## CsSnS$_{3}$ (space group P$\bar{1}$, no. 2)
r2SCAN+rVV10 results
energy of formation: -0.88 eV per atom

## Mg$_{2}$Al$_{2}$S$_{5}$ (space group P$\bar{3}$m1, no. 164)
r2SCAN meta-GGA results
electronic permittivity by r2SCAN: 4.58

## MgPtIn (space group F-43m)
r2SCAN meta-GGA results
energy of formation: -0.69 eV per atom

## (100) CaNiSi surface (space group P2$_{1}$/c, no. 14)
the study of adsorption in BEEF-vdW (on RPBE's structures) results
spread of the adsorption energy of O over BEEF-vdW's ensemble: 0.40 eV
spread of the adsorption energy of C over BEEF-vdW's ensemble: 0.10 eV
spread of the adsorption energy of C less that of O over BEEF-vdW's ensemble: 0.47 eV

## Pd$_{15}$AgSn$_{4}$ (space group P4/mmm, no. 123)
r2SCAN meta-GGA results
energy of formation: -0.40 eV per atom

## Rh2AlGe2 (space group P-3m1)
r2SCAN meta-GGA results
volume: 15.6 Å³ per atom

## LuScRu$_{2}$ (space group Fm$\bar{3}$m, no. 225)
GGA-PBEsol results
shear modulus: 58 GPa
Young's modulus: 154 GPa

## Na$_{2}$Mo$_{3}$Te$_{3}$O$_{16}$ (space group C2, no. 5)
r2SCAN+rVV10 results
density: 4.94 g/cm³
energy above competing phases: 4 meV/atom
cohesive energy: 4.84 eV/atom

## n = 3 Ruddlesden-Popper Ca$_{4}$Ti$_{3}$O$_{10}$
r2SCAN+rVV10 results
depth of the self-trapped hole's level: 1.58 eV
hole self-trapping energy: 0.56 eV

## MgMnTi(PO$_{4}$)$_{3}$ (space group Cc, no. 9)
r2SCAN+U results
net moment: 0.22 μB per atom

## InAsTe$_{3}$ (space group R3m, no. 160)
r2SCAN+rVV10 results
calculated band gap: 0.76 eV

## stolzite (PWO)
G0W0@r2SCAN results
calculated band gap by G0W0: 4.96 eV
experiment: optical gap = 4.3 eV (exciton peak from polarized reflectivity)

## PrCoGe (space group P4/nmm, no. 129)
r2SCAN meta-GGA results
volume: 20.5 Å³ per atom
experiment: volume = 19.67 Å³/atom (diffraction)

## Ta2Al4C5 (space group R-3m)
GGA-PBEsol results
shear modulus: 143 GPa
Young's modulus: 352 GPa

## Ti$_{2}$SiC (space group P6$_{3}$/mmc, no. 194), H interstitial (H$_\text{i}$)
r2SCAN meta-GGA results
binding energy of one added H atom: -0.32 eV
volume that one added H atom takes up: 1.3 Å³
change of the cell's net moment with one H atom added: 0.00 μB

## ordered LiTa$_{0.125}$Nb$_{0.875}$O$_{3}$ (space group R3, no. 146)
HSE06 hybrid DFT results
calculated band gap: 5.51 eV

## Mg$_{3}$TiNi$_{2}$ (space group Fd$\bar{3}$m, no. 227)
r2SCAN meta-GGA results
density: 4.11 g/cm³
energy above competing phases: -30 meV/atom
cohesive energy: 3.43 eV/atom
states at Fermi level: 0.43 per eV per atom

## LiMnSi$_{2}$O$_{6}$ (space group P$\bar{1}$, no. 2)
r2SCAN+U results
shear modulus: 55 GPa
Young's modulus: 139 GPa

## Ca$_{2}$AgSbO$_{6}$ (space group P2$_{1}$/m, no. 11)
r2SCAN meta-GGA results
energy of formation: -1.96 eV per atom

## GdCu$_{4}$Au (space group F$\bar{4}$3m, no. 216)
r2SCAN meta-GGA results
remark: the magnetic order is undecided
net moment: 1.22 μB per atom

## Y$_{6}$MnBi$_{2}$ (space group P$\bar{6}$2m, no. 189), double counting: fixed, kelvin: 600
r2SCAN+DMFT at 600 K with a fixed double counting results
magnetic ions' share of the states at the poorer edge of the gap by DMFT, taken as 0 if there is no gap or a wide band sets it: 0.00 %

## Ga$_{3}$SiCN$_{3}$ (space group Pm, no. 6)
r2SCAN meta-GGA results
density: 5.48 g/cm³
energy above competing phases: 52 meV/atom
cohesive energy: 4.99 eV/atom

## (01$\bar{1}$2) Ac$_{3}$Rh$_{2}$ surface (space group R$\bar{3}$c, no. 167)
r2SCAN meta-GGA results
adsorption energy of H by r2SCAN: -0.70 eV
adsorption energy of S by r2SCAN: -2.972 eV
adsorption energy of H less that of S by r2SCAN: 2.27 eV

## (20$\bar{3}$) ordered Mg$_{0.9375}$Cd$_{0.0625}$Te$_{0.5}$S$_{0.5}$ surface (space group C2, no. 5)
r2SCAN meta-GGA results
surface energy: 0.48 J/m²